DFT results

SCAN+rVV10 gives monoclinic NaZn2AlSeS3 (Cm, #8) a cell volume per atom of 21.5 Å^3/atom.

r²SCAN+rVV10 predicts that orthorhombic MnPd2Pt2Zn3 (Pmmm, #47) has a cell volume per atom of 14.1 Å^3/atom.

r2SCAN meta-GGA gives tetragonal ZrWAg (P4/nmm, #129) a cell volume per atom of 18.7 Å^3/atom.

DFT (PBEsol) gives monoclinic Fe8Ir (C2/m, #12) a cell volume per atom of 11.4 Å^3/atom.

PET-OMat-S (machine-learned potential) predicts that orthorhombic Mg8Pd2Sn3 (Cmmm, #65) has a cell volume per atom of 22.7 Å^3/atom.

MACE-MPA-0 (machine-learned potential) predicts that Sc4Pd2AuIn (R-3m) has a cell volume per atom of 19.8 Å^3/atom.

r2SCAN meta-GGA predicts that Y2ZnGe (C2/m) has a cell volume per atom of 22.3 Å^3/atom.

r2SCAN meta-GGA gives monoclinic AgCd2GaTe4 (Pm, #6) a cell volume per atom of 33.1 Å^3/atom.

DFT (PBEsol) predicts that CaNi2Al2 (Fmmm) has a cell volume per atom of 16.3 Å^3/atom.

rVV10 predicts that Nb2WS5Se (Cm) has a cell volume per atom of 20.0 Å^3/atom.

When AgAlSe2 (I-42d) is measured, the volume is 23.83 Å³/atom (diffraction). r2SCAN meta-GGA predicts that chalcopyrite AgAlSe2 (I-42d) has a cell volume per atom of 24.6 Å^3/atom.

When AlSb (F-43m) is measured, the volume is 28.86 Å³/atom (diffraction). DFT (PBEsol) predicts that AlSb (Cm) has a cell volume per atom of 24.3 Å^3/atom.

Experiment gives MgInBr3 (Pnma) a volume of 28.69 Å³/atom (diffraction). HSE06 hybrid DFT gives orthorhombic MgInBr3 (Pnma, #62) a cell volume per atom of 30.5 Å^3/atom.

r²SCAN+SOC gives orthorhombic TiTa5W6 (Immm, #71) a cell volume per atom of 16.7 Å^3/atom.

r2SCAN meta-GGA predicts that rhombohedral MgLa2NbO6 (R-3, #148) has a cell volume per atom of 12.7 Å^3/atom.

DFT (PBEsol) gives orthorhombic AgSn2Se3 (Immm, #71) a cell volume per atom of 23.6 Å^3/atom.